Calculated properties

Ca2Sn2AsP (P4mm); DFT (PBEsol); cell volume per atom 25.6 Å³ per atom
CuCoMo2 (Pmm2); PET-OMat-S (machine-learned potential); highest zone-center phonon frequency of the computed cell 262.5 cm⁻¹
LaAlY2Ag4 (P4/nmm), 2 + 2 superlattice; PET-OMat-S (machine-learned potential); cell volume per atom 23.2 Å³ per atom
TiCu2Al (P4/mmm); DFT (PBEsol); cell volume per atom 13.4 Å³ per atom [experiment: TiCu2Al (Fm-3m): volume = 13.66 Å³/atom (diffraction)]